[MACE-MPA-0 (machine-learned potential)] rock-salt ZnO (space group Fm-3m): shear modulus (Hill average) = 67.05 GPa, Young's modulus (Hill average) = 179.2 GPa, elastic constant C11 = 241.7 GPa, elastic constant C12 = 153.1 GPa, elastic constant C44 = 88.50 GPa [experimental value: ZnO (P63mc): shear modulus 45.6 GPa (polycrystal, 298 K, density 5700 kg/m3, read from graph), Young's modulus 125 GPa (ceramic, approximate, extrapolated to zero porosity, ultrasonic velocity)]
[revPBE] SnBiSbSe4, sheet (remark: doubtful): ionization potential = 5.41 eV
[DFT (r2SCAN)] manganese disulfide (MnS2) (space group Pa-3) (remark: doubtful: it includes the strain energy of another functional's geometry): formation energy = -0.53 eV/atom [experimental value: MnS2 (hauerite, Pa-3): formation enthalpy -0.7732 eV/atom (298 K)]
[DFT (PBE)] InAg2AsO4 (space group I-42m): calculated smallest direct gap = 1.503 eV
[PET-OMat-S (machine-learned potential)] B6P (space group R-3m), at 6 GPa: volume = 8.5 Å³/atom
[PBE+D3(BJ)] WS2 (space group P63/mmc), +2.4% biaxial strain in the (0001) plane: volume = 18.1 Å³/atom [experimental value: unstrained WS2 (P63/mmc): volume 17.68 Å³/atom (diffraction)]
[PBE+D3] K2CaC2O6 (space group R-3m): electron effective mass = 0.68 m_e
[DFT (PBEsol)] Ba2SbNbSe6 (space group P-3m1): volume = 28.6 Å³/atom
[DFT (PBE)] rock-salt zirconium nitride: volume = 12.1 Å³/atom [experimental value: volume 11.99 Å³/atom (diffraction)]
[DFT (r2SCAN)] thortveitite-type In2Ge2O7 (space group C2/m), +2.4% uniaxial strain along [001]: electron effective mass = 0.26 m_e
[DFT (r2SCAN)] TiGeN2O (space group Cm), shear strain of +1.5% between the [001] and [010] directions: calculated smallest direct gap = 2.471 eV
[PET-OMat-S (machine-learned potential)] Al4PAs3 (space group P-43m), -1% [001] uniaxial strain: energy relative to the unstrained cell = 0.479 meV/atom, uniaxial stress, positive in tension = -0.695 GPa
[PET-MAD-S 1.6 (machine-learned potential)] LuIn2Ga (space group P4/mmm): volume = 21.7 Å³/atom
[PET-OMat-S (machine-learned potential)] ErV2CoH6 (space group Amm2) (remark: not the ground state; without LO-TO splitting): highest zone-center phonon = 2014 cm-1
[CHGNet 0.3.0 (machine-learned potential)] TlCu2TaS4 (space group Ama2), +2.4% (001) biaxial strain, out-of-plane dimension fixed: energy relative to the unstrained cell = 2.291 meV/atom, mean in-plane stress, positive in tension = 0.546 GPa
[DFT (r2SCAN)] HfVO4 (space group P-421m), (001) in-plane biaxial strain of +2%: density of states within about 0.4 eV of the Fermi level = 0.357 states/eV per atom, spin polarisation near the Fermi level = 99.99 %, largest spin moment on one atom = 1.087 μB
[DFT (PBEsol)] CdI2-type rhodium ditelluride, (0001) in-plane biaxial strain of +2.4%: lattice constant a = 4.001 Å, lattice constant c = 5.163 Å, density = 8.307 g/cm³, mean distance to the nearest neighbour = 2.651 Å, shortest distance from Rh to its first shell of neighbours = 2.651 Å, longest distance from Rh to its first shell of neighbours = 2.651 Å [experimental value: unstrained RhTe2 (CdI2 type, P-3m1): a = 3.92, c = 5.41 Å (high-temperature form); unstrained RhTe2 (P-3m1): density 8.26 g/cm³ (X-ray density)]
[DFT (PBE)] wurtzite copper(I) chloride (space group P63mc): volume = 20.1 Å³/atom [experimental value: volume 21.25 Å³/atom (diffraction)]
[DFT (PBE)] Sn2Si5C2Ge5 (space group R3m), -2% uniaxial strain along [0001]: density of states within about 0.4 eV of the Fermi level = 0.114 states/eV per atom, energy relative to the unstrained cell = 4.514 meV/atom, uniaxial stress, positive in tension = -3.485 GPa
[DFT (PBE)] defect chalcopyrite cadmium gallium selenide: calculated smallest direct gap = 1.329 eV [experimental value: smallest direct gap 2.43 eV (direct, optical absorption)]
[PET-OMat-S+D3(BJ) (machine-learned potential)] titanium dioxide (TiO2) (space group P42/nmc) (remark: without LO-TO splitting): highest zone-center phonon = 658 cm-1 [experimental value: TiO2 (rutile, P42/mnm): highest zone-centre phonon 826 cm⁻¹ (Raman-active B2g mode)]
[DFT (PBE)] KSn4P3O12 (space group R3c), (0001) in-plane biaxial strain of -1.2%: lattice constant a = 9.973 Å, lattice constant c = 25.37 Å, density = 3.642 g/cm³, mean distance to the nearest neighbour = 1.736 Å, shortest distance from O to its first shell of neighbours = 1.550 Å, longest distance from O to its first shell of neighbours = 1.559 Å [experimental value: unstrained KSn4P3O12 (R3c): a = 9.712, c = 24.363 Å (X-ray diffraction), density 3.999 g/cm³ (X-ray density, X-ray diffraction)]
[DFT (PBEsol)] 4H-gold: density = 19.23 g/cm³, mean distance to the nearest neighbour = 2.868 Å, lattice constant a = 2.868 Å, lattice constant c = 9.547 Å, mean distance from the Au site to its 12 nearest neighbours = 2.887 Å [experimental value: Au (native gold, Fm-3m): density 19.3 g/cm³]
[PBE0] CdSnF6 (space group R-3): calculated smallest direct gap = 6.726 eV
[HSE06@PBE] Ga2AlP3 (space group P3m1), (0001) in-plane biaxial strain of +1%: calculated smallest direct gap = 2.587 eV
[PET-OMAD-S (machine-learned potential)] rubidium hexachlorotellurate (Rb2TeCl6) (space group Fm-3m), P = 1 GPa: volume = 27.8 Å³/atom [experimental value: Rb2TeCl6 (Fm-3m) at ambient pressure: volume 29.77 Å³/atom (diffraction)]
[DFT (PBE)] La3TiAl2O9 (space group P4/mmm), +2% strain along [110], no Poisson relaxation: mean distance to the nearest neighbour = 2.082 Å, shortest distance from La to its first shell of neighbours = 2.717 Å, longest distance from La to its first shell of neighbours = 2.802 Å
[HSE06@PBE] Ta3SbO10 (space group P4mm): calculated band gap = 3.25 eV
[PBE+D3(BJ)] WSSe (space group P-6m2), -2% biaxial strain in the (0001) plane (remark: without LO-TO splitting): highest zone-center phonon = 434 cm-1 [experimental value: WSSe (P3m1): highest zone-centre phonon 422 cm⁻¹ (film, 1 layer, 10 K, Raman)]
[DFT (r2SCAN)] WMoS6 (space group Cmmm): density of states within about 0.4 eV of the Fermi level = 0.522 states/eV per atom
[non-SCC DFTB (tight binding)] SiC (space group P-6m2): volume = 11.6 Å³/atom [experimental value: SiC (R3m): volume 10.36 Å³/atom (diffraction)]
[DFT (r2SCAN)] Ta3Al5 (space group Pmmm): longest distance from Al to its first shell of neighbours = 2.993 Å